{"formula": "potassium copper oxide K3Cu2O4", "sg": "Cmcm", "xc": "DFT-r2SCAN", "mean atomic volume [Å3/atom]": 16}
{"formula": "rubidium bismuth fluoride Rb3Bi2F9", "sg": "P-3m1", "xc": "DFT-r2SCAN", "mean atomic volume [Å3/atom]": 22}
{"formula": "Re2SiC", "sg": "P63/mmc", "xc": "DFT-r2SCAN", "mean atomic volume [Å3/atom]": 12}
{"formula": "orthorhombic CsMgH3", "xc": "DFT-r2SCAN", "mean atomic volume [Å3/atom]": 17}
{"formula": "ordered CuTe0.5S1.5", "sg": "Cc", "xc": "DFT-PBE", "mean atomic volume [Å3/atom]": 21}
{"formula": "Tl2SbAsO6", "sg": "P-31c", "xc": "DFT-r2SCAN", "mean atomic volume [Å3/atom]": 18}
{"formula": "Tl3PS4", "sg": "P-1", "experiment": "Tl3PS4 (Pnma): volume 26.53 Å³/atom (diffraction)", "xc": "r2SCAN+rVV10", "mean atomic volume [Å3/atom]": 26}
{"formula": "HfPd3 intermetallic", "sg": "P63/mmc", "xc": "DFT-PBE", "mean atomic volume [Å3/atom]": 16}
{"formula": "ordered Na0.25Li0.75Cl", "sg": "R-3m", "xc": "HSEsol", "mean atomic volume [Å3/atom]": 17}
{"formula": "zinc beryllium nitride ZnBe2N2", "sg": "R3m", "xc": "DFT-HSE06", "mean atomic volume [Å3/atom]": 8}
{"formula": "potassium sodium lithium phosphide KNaLiP", "sg": "P21/m", "xc": "LAK", "mean atomic volume [Å3/atom]": 24}
{"formula": "Li2Ru intermetallic", "sg": "Ibam", "xc": "r2SCAN+rVV10", "mean atomic volume [Å3/atom]": 18}
{"formula": "K3Sm(PO4)2", "sg": "P21/m", "xc": "r2SCAN0", "mean atomic volume [Å3/atom]": 14}
{"formula": "double perovskite La2MnFeO6", "sg": "P21/c", "xc": "r2SCAN+U", "mean atomic volume [Å3/atom]": 12}
{"formula": "actinium copper sulfide AcCuS2", "sg": "P4/nmm", "xc": "DFT-r2SCAN", "mean atomic volume [Å3/atom]": 22}
{"formula": "PON", "sg": "I212121", "xc": "DFT-PBE", "mean atomic volume [Å3/atom]": 13}
{"formula": "barium magnesium fluoride BaMgF4", "sg": "I41/a", "experiment": "BaMgF4 (Cmc21): volume 14.50 Å³/atom (200 K, diffraction)", "xc": "r2SCAN0", "mean atomic volume [Å3/atom]": 16}
{"formula": "scandium nickel beryllium nitride ScNiBeN", "sg": "P4/nmm", "xc": "DFT-PBE", "mean atomic volume [Å3/atom]": 11}
{"formula": "NaPH2", "sg": "Fddd", "xc": "DFT-r2SCAN", "mean atomic volume [Å3/atom]": 20}
{"formula": "manganese nickel arsenide Mn5Ni3As4", "sg": "Pm", "xc": "DFT-r2SCAN", "mean atomic volume [Å3/atom]": 14}
{"formula": "CsIr4B4", "sg": "P42/n", "xc": "DFT-r2SCAN", "mean atomic volume [Å3/atom]": 14}
{"formula": "cesium iron oxide Cs4Fe2O5", "sg": "P321", "xc": "r2SCAN+rVV10", "mean atomic volume [Å3/atom]": 22}
{"formula": "cesium gold nitride Cs3Au2N3", "sg": "C2/m", "xc": "DFT-r2SCAN", "mean atomic volume [Å3/atom]": 30}
{"formula": "palladium telluride Pd9Te8", "sg": "Fm-3m", "xc": "DFT-PBE", "mean atomic volume [Å3/atom]": 25}